Computed values

DFT-HSE06 run on Cu3AsS4 (space group I-42m) finished: computed VBM–CBM gap = 1.18 eV; vs lab value: band gap = 1.2 eV
r²SCANh run on Ag₈MnGa₆GeO₈S₈ (space group P1) finished: computed VBM–CBM gap = 1.79 eV